DFT results

According to HSE06@PBE, NaCl-type BaO (under 3 GPa pressure) has a calculated smallest direct gap of 3.188 eV. In experiments on BaO (NaCl type, Fm-3m) at ambient pressure, the smallest direct gap is 3.98 eV (single crystal, 2 K, direct gap at X point). At the HSE06@PBE level, rhombohedral NbKO3 shows a calculated smallest direct gap of 4.817 eV. According to GW (G0W0@PBEsol), KLiTe (P4/nmm) (at 2 GPa) has a calculated smallest direct gap of 4.158 eV. At the HSE06@PBE level, NaSbN2 (R-3m) shows a calculated smallest direct gap of 3.074 eV. At the WC level, LiC (Immm) shows a calculated smallest direct gap of 3.126 eV. According to GW (G0W0@PBE), Al2PSb (P-4m2) (uniaxial [100] strain of +2%) has a calculated smallest direct gap of 1.108 eV. At the revPBE level, YNaSe2 (R-3m) shows a calculated smallest direct gap of 2.879 eV. At the LDA level, AgCs2AsBr6 (Fm-3m) shows a calculated smallest direct gap of 1.751 eV. According to HSE06@PBE, rutile-type SiO2 has a calculated smallest direct gap of 7.657 eV. Measurements on it find an optical gap of 8.75 eV (single crystal, 290 K, optical absorption threshold). According to PBEsol, chalcopyrite Ga2PAs (I-42d) has a calculated smallest direct gap of 1.110 eV. When GaP0.5As0.5 (alloy, F-43m) is measured, the smallest direct gap is 2.04 eV (polycrystal, 1e+17 carriers per cm³, 300 K, electroreflectance). At the GW (G0W0@PBEsol) level, zinc blende CdTe (-0.5% isotropic strain within the (110) plane) shows a calculated smallest direct gap of 1.318 eV. In the lab, unstrained CdTe (sphalerite, F-43m) shows a band gap of 1.5 eV (at Γ). According to B3LYP, O3-CoNaO2 (R-3m) (+1% isotropic strain within the (0001) plane) has a calculated smallest direct gap of 4.210 eV. According to PBE, SnNiHf half-Heusler has a calculated smallest direct gap of 1.141 eV. At the HSE06@PBE level, zinc blende BAs (under 7.5 GPa pressure) shows a calculated smallest direct gap of 4.162 eV. Measurements on BAs (F-43m) at ambient pressure find a smallest direct gap of 4.12 eV (298 K, ellipsometry). At the GW (G0W0@PBE) level, rutile GeO2 (P42/mnm) (at 12 GPa) shows a calculated smallest direct gap of 4.425 eV. In the lab, GeO2 (rutile, P42/mnm) at ambient pressure shows a band gap of 4.68 eV. According to HSE06@PBE, KAuF6 (R-3m) (on the lattice of KAsF6) has a calculated smallest direct gap of 4.438 eV.